crystal, space group, case, method, result, experiment
orthorhombic HfGeO4, Cmmm, -, PET-OMat-S (machine-learned potential), Voigt–Reuss–Hill shear modulus 106.6 GPa; Young's modulus (Voigt–Reuss–Hill average) 272.6 GPa; isotropic Poisson ratio (VRH) 0.279; longitudinal wave speed cL in a polycrystal 6.701 km s⁻¹; vt (polycrystal) 3.710 km s⁻¹; Debye characteristic temperature from elastic data 549.0 K, -
zinc-blende ZnSe, -, "(001)-plane biaxial strain: +1.5%, cell clamped out of plane", PBE, hole effective mass mh* harmonically averaged over directions 0.208 m₀; strain energy 3.376 meV/atom; average in-plane stress (tensile positive) 1.789 GPa, unstrained ZnSe (F-43m): hole mass = 0.6 m_e (density-of-states)
L10 TiGa, -, -, r2SCAN, phonon-limited basal-plane resistivity at 300 K 12.35 μΩ cm; ρph(300 K) along c 26.99 μΩ cm; electron-phonon coupling strength λ 0.343; mean free path of electrons at 300 K 7.190 nm, -
epsilon-TiH2, -, at 12 GPa, PBEsol, V/N 6 Å3/atom, TiH2 (I4/mmm) at ambient pressure: volume = 7.25 Å³/atom (diffraction)
trigonal TiSiC2, P3m1, -, LDA, V/N 11 Å3/atom, -
cubic KF, Fm-3m, -, PW91+SOC, calculated energy band gap 6.4 eV, band gap = 10.8 eV
rhombohedral KYO2, R-3m, -, LDA, incompressibility 98 GPa, -
rock-salt ZrC, Fm-3m, -, r2SCAN, DOS near EF (about ±0.2 eV) 0.134 states/eV per atom; Voigt–Reuss–Hill shear modulus 172.4 GPa; Young's modulus (Voigt–Reuss–Hill average) 414.1 GPa; C11 474.3 GPa; C12 109.1 GPa; C44 165.9 GPa, "shear modulus = 178 GPa (B1, 300 K), Young's modulus = 380 GPa (face-centred cubic, 293 K), C11 = 472 GPa (cubic, single crystal, 298 K), C12 = 98.7 GPa (rock salt, single crystal), C44 = 159.3 GPa (rock salt, single crystal)"